First-principles data

| Crystal | Symmetry | System | experiment | Method | Remark | Highest-frequency Γ mode without LO–TO splitting [cm⁻¹] |
|---|---|---|---|---|---|---|
| Hf₂Ti₃NbN₆ (hafnium titanium niobium nitride) | Cm, #8 | - | - | SevenNet-0 (machine-learned potential) | without LO-TO splitting | 570 |
| ZnSnN₂ (zinc tin nitride) | R3m, #160 | - | - | DFT (PBEsol) | without LO-TO splitting | 622 |
| ordered Cd₀.₅Zn₀.₅Te | R3m, #160 | -2.25% biaxial strain in (0001), no Poisson relaxation | - | DFT (PBEsol) | without LO-TO splitting | 194 |
| GeC (germanium carbide) | P3m1, #156 | (0001)-plane biaxial strain: -4.5% | - | GFN1-xTB (tight binding) | without LO-TO splitting | 718 |
| Sc2O2Te | I4/mmm | - | - | RPBE | without LO-TO splitting | 522 |
| ordered Hg₀.₅Zn₀.₅S₀.₅Te₀.₅ | R3m, #160 | - | - | MACE-MPA-0 (machine-learned potential) | without LO-TO splitting | 222 |
| tetragonal rutile tin dioxide | - | pressure: 8 GPa | SnO2 (rutile, P42/mnm) at ambient pressure: highest zone-centre phonon = 782 cm⁻¹ (single crystal, B2g, Raman active) | MACE-MPA-0+D3(BJ) (machine-learned potential) | without LO-TO splitting | 778 |
| Ag₂ZnO₄ (silver zinc oxide) | I4₁/amd, #141 | at the lattice parameters of Cu₂ZnO₄ | - | MACE-MPA-0 (machine-learned potential) | without LO-TO splitting | 694 |
| ordered Cd₀.₈Hg₀.₂Te | Cm, #8 | - | - | MACE-MPA-0+D3(BJ) (machine-learned potential) | without LO-TO splitting | 148 |
| ordered Cd₀.₅Zn₀.₅S | P-4m2, #115 | (001)-plane biaxial strain: +2.25% | - | DFT (PBEsol) | without LO-TO splitting | 295 |
| NbPO5 | P4/nmm | -2% biaxial strain in the (001) plane | - | DFT (PBE) | without LO-TO splitting | 1172 |
| rock-salt barium oxide | Fm-3m, #225 | pressure: 4 GPa | BaO (Fm-3m) at ambient pressure: highest zone-centre phonon = 146 cm⁻¹ (infrared TO mode) | DFT-LDA | without LO-TO splitting | 145 |